Computed values

According to r²SCAN+rVV10, SrCa<sub>3</sub>Pd [Pmn2<sub>1</sub>, orthorhombic] has a Bader partial charge averaged over Sr sites of 0.96 e, a Bader partial charge averaged over Ca sites of 0.69 e and a Bader partial charge averaged over Pd sites of -3.02 e.

At the r²SCAN + spin-orbit coupling level, Cd<sub>2</sub>Si(P<sub>2</sub>O<sub>7</sub>)<sub>2</sub> [C2/c, monoclinic] shows a spin-splitting energy ΔE (VB) of 0.00 meV, a valence-band spin-splitting coefficient α of 0.00 eV Å, a spin splitting of the conduction band of 0.00 meV and a conduction band spin splitting parameter α<sub>c</sub> of 0.00 eV Å.

At the r²SCAN+rVV10 shifted to the HSE06 gap level, Sr<sub>3</sub>GaP<sub>3</sub> [Pnma, orthorhombic] shows a refractive index at 589 nm for light polarized along a of 3.22, a refractive index n<sub>b</sub> at 589 nm of 3.08 and a c-axis refractive index at 589 nm of 3.22.

According to DFT (r2SCAN), Ba2In2Ge2As [C2/m] has a reflectivity at 450 nm of 48 %, a reflectivity at 550 nm of 51 %, a reflectivity at 633 nm of 48 % and a reflectivity at 650 nm of 48 %.

At the DFT (r2SCAN) level, Ba<sub>3</sub>YAl<sub>8</sub> [R3m, rhombohedral] shows a real dielectric function ε<sub>1</sub>(633 nm) of -5.6 and an imaginary dielectric function ε<sub>2</sub>(633 nm) of 20.

According to r²SCAN+rVV10, AcGaS<sub>3</sub> [C2/m, monoclinic] has an electron effective mass m<sub>n</sub>* (density of states) of 0.52 m0, a CB effective density of states at room temperature of 9.4e+18 cm^-3, an energy difference between the first and second conduction bands of 0.45 eV, a hole mass of 1.0 m0, a m*<sub>DOS</sub>,h of 1.1 m0 and an effective DOS N<sub>v</sub> (T = 300 K) of 2.8e+19 cm^-3.

At the hybrid DFT (HSE06) level, BaS<sub>2</sub> [I4/mcm, tetragonal] shows a theoretical lowest direct bandgap of 2.70 eV and a bandgap calculated with spin–orbit coupling (SOC) of 2.37 eV. In experiments on BaS2 (C2/c), the band gap is 2.72 eV (nanostructure, diffuse reflectance).

At the DFT (r2SCAN) level, Sc<sub>6</sub>CuZn<sub>5</sub> [Cmmm, orthorhombic] shows an interband imaginary permittivity ε″ at 0.5 eV of 11, an interband imaginary permittivity ε″ at 0.75 eV of 4.5, an interband imaginary permittivity ε″ at 1 eV of 4.7, an interband imaginary permittivity ε″ at 1.25 eV of 14, an interband imaginary permittivity ε″ at 1.5 eV of 18 and an interband imaginary permittivity ε″ at 2 eV of 15.

At the DFT (r2SCAN) level, BaSr<sub>2</sub>Pt<sub>2</sub> [P4/mbm, tetragonal] shows a DOS at E<sub>F</sub> of 0.19 per eV per atom.

According to DFT (r2SCAN), YCoIn<sub>5</sub> [P4/mmm, tetragonal] has a free-carrier plasma frequency of 4.38 eV, an RMS Fermi velocity of 7.24 ×10⁵ m/s, a bulk resistivity × electron mean free path of 19.2 ×10⁻¹⁶ Ω m², a minimum unscreened plasma frequency of 3.45 eV, a maximum Drude plasma frequency of 4.77 eV and a resistivity scaling figure of merit ρλ for the best axis of 16.5 ×10⁻¹⁶ Ω m².

According to DFT (r2SCAN), La<sub>2</sub>MgGa<sub>4</sub>Al<sub>3</sub> [P-4m2, tetragonal] has a per-atom electron population of the occupied La(5d) states of 2.2, a band center ε_5d − E<sub>F</sub> of occupied La states of -2.63 eV, a per-atom electron population of the occupied La(4f) states of 0.2, a band center ε_4f − E<sub>F</sub> of occupied La states of -1.53 eV, a per-atom electron population of the occupied Ga(4s) states of 1.1 and a band center ε_4s − E<sub>F</sub> of occupied Ga states of -6.96 eV.

According to DFT (r2SCAN), TbPdSb<sub>2</sub> [P4/nmm, tetragonal] has a N(E<sub>F</sub>) with SOC of 0.56 per eV per atom.